Simulation summary

tetragonal iron(III) fluoride (space group I4_1/amd, no. 141), manganese atom occupying an iron lattice site, 1 in 8 by r2SCAN -> substitution energy -0.8 eV
tetragonal AgCu2Al (space group P4mm, no. 99), neutral copper monovacancy (8-fold site), 32-atom cell, from the pure elements by r²SCAN+SOC -> defect formation energy 0.8 eV
double perovskite MgLa2GeO6, zirconium atom occupying a lanthanum lattice site, 1 in 6 by HSEsol -> calculated widest gap near the Fermi level 4.923 eV, calculated gap between filled and empty levels 0.255 eV, net spin moment of the cell 1 μB, largest spin moment on one atom 0.651 μB
(1 0 0) tetragonal ScNi2P2 surface (space group I4/mmm, no. 139), 5.6 Å film by PBEsol+DMFT -> largest lasting moment of a d shell in the paramagnet 0.050 μB, largest instantaneous moment of a d shell 0.976 μB, mass enhancement of the quasiparticles 1.140
monoclinic Mg3RhAg (space group C2/c, no. 15), cadmium atom occupying a magnesium lattice site (next to 2 Ag, 9 Mg and 3 Rh), 1 in 18 by PBEsol -> substitution energy 0.1 eV
tetragonal Nb2WSi2 (space group P4/mbm, no. 127) by MACE-MPA-0 (machine-learned potential) -> elastic constant C44 151.4 GPa, Poisson's ratio (Hill average) 0.294, longitudinal speed of sound in a polycrystal 6.500 km/s, transverse speed of sound in a polycrystal 3.512 km/s, elastic Debye temperature 471.5 K
orthorhombic InGaAsSb (space group Pmm2, no. 25) by LDA -> volume 28 Å³/atom
monoclinic Nb2W2Mo3 (space group C2/m, no. 12) by PET-MAD-S 1.6 (machine-learned potential) -> energy of formation 0.0 eV/atom
BaMg4In8 (space group C2/m), neutral In interstitial, 26-atom cell, from the pure elements by PET-OMAD-S (machine-learned potential) (remark: doubtful) -> defect formation energy 1.3 eV
α-La2W2O9, titanium atom occupying a tungsten lattice site (5-fold site), 1 in 4 by HSE06 -> lattice constant a 7.041 Å, lattice constant b 7.438 Å, lattice constant c 7.218 Å, mean distance from the doped site to its 5 nearest neighbours 1.883 Å, change in volume per atom 0.645 %
monoclinic V2Pd2AgAu (space group C2, no. 5) by PET-OMat-S (machine-learned potential) -> volume 15 Å³/atom
hexagonal Ca2Cu3Ge (space group P6_3/mmc, no. 194) by PBEsol -> volume 17 Å³/atom
tetragonal Cs2ZnSnTe4 (space group I-42m, no. 121), lead atom occupying a tin lattice site, 1 in 4 by LDA -> calculated widest gap near the Fermi level 0.493 eV, calculated gap between filled and empty levels 0.493 eV
orthorhombic BaAuGe2 (space group Cmcm, no. 63) by TM (remark: doubtful: it includes the strain energy of another functional's geometry) -> energy of formation -0.5 eV/atom
rhombohedral MnPt3Sb8 (space group R-3, no. 148) by PBEsol (remark: not the ground state) -> lattice constant a 9.143 Å, lattice constant c 11.13 Å
trigonal SnGe14C (space group P3m1, no. 156) by r2SCAN -> density of states within about 0.4 eV of the Fermi level 0.074 states/eV per atom
monoclinic HfNb2TiO8 (space group C2, no. 5), neutral oxygen monovacancy (next to 2 Nb and 1 Ti), 36-atom cell by PBEsol (remark: doubtful) -> net spin moment of the cell 1.04 μB
(10-11) AlB2-type chromium diboride surface, 5.8 Å film by r2SCAN (remark: doubtful) -> work function 4.9 eV; vs observed: CrB2 (P6/mmm): work function = 3.36 eV (thermionic constant term, thermionic emission)
monoclinic Au2Cu8Ge (space group C2/m, no. 12) by MS-B86bl (remark: doubtful: it includes the strain energy of another functional's geometry) -> energy of formation 0.0 eV/atom
Pt2Se3Te (space group P1), neutral Pt-on-Te antisite (site 2 of 2), 36-atom cell by r²SCAN+D3(BJ) -> mean outward shift of the defect site's first shell of neighbours -0.100 Å, largest shift of a host atom 0.553 Å
beta1-Cu3Al (space group Fm-3m), Bi substituting for Al, 1 in 8 by PBEsol (remark: doubtful) -> substitution energy 2.4 eV
(0 0 1) monoclinic SrAg2Te2 surface (space group C2/c, no. 15), 10.1 Å film by HISS -> calculated smallest direct gap 2.640 eV
cubic MnRhCoGa (space group F-43m, no. 216) by OFR2 -> density of states within about 0.4 eV of the Fermi level 0.569 states/eV per atom, spin polarisation near the Fermi level 59.48 %, largest spin moment on one atom 3.108 μB
rhombohedral LaGaO3 (space group R-3c) by evGW0@r²SCAN -> calculated widest gap near the Fermi level 5.890 eV, calculated gap between filled and empty levels 5.890 eV; vs observed: LaGaO3 (Pnma): band gap = 4.4 eV
tetragonal titanium disulfide (space group I4_1/amd, no. 141), arsenic atom occupying a titanium lattice site, 1 in 8 by AM05 -> calculated gap between filled and empty levels 0.000 eV
monoclinic YSc3Al4O12 (space group Pm, no. 6) by LDA (remark: doubtful: it includes the strain energy of another functional's geometry) -> energy of formation -3.7 eV/atom
tetragonal Y4AsTe3 (space group I4/mmm, no. 139) by PET-OMat-S (machine-learned potential) (remark: without LO-TO splitting) -> top optical phonon 212 cm-1
(11-20) trigonal BaTlAs surface (space group P3m1, no. 156), 6.9 Å film by PBEsol -> electron affinity 2.7 eV
tetragonal Sr2MgGa7 (space group P-4m2, no. 115) by PBEsol (remark: doubtful: it relaxed to a cell whose proportions differ from the given one's by over 8%) -> density of states within about 0.4 eV of the Fermi level 0.268 states/eV per atom
La2CrGa6 (space group Fm-3m), (110) surface, 12.6 Å film by HSE06 (remark: not the ground state) -> calculated band gap 0.0 eV
(1 0 0) tetragonal USbS surface (space group P4/nmm, no. 129), 8.0 Å film by LDA -> density of states within about 0.2 eV of the Fermi level 2.249 states/eV per atom, spin polarisation near the Fermi level 78.38 %, largest spin moment on one atom 1.932 μB
monoclinic W2MoS6 (space group Cm, no. 8), two-dimensional (2D) nanosheet, 2 layers by LDA (remark: doubtful) -> ionization energy 5.6 eV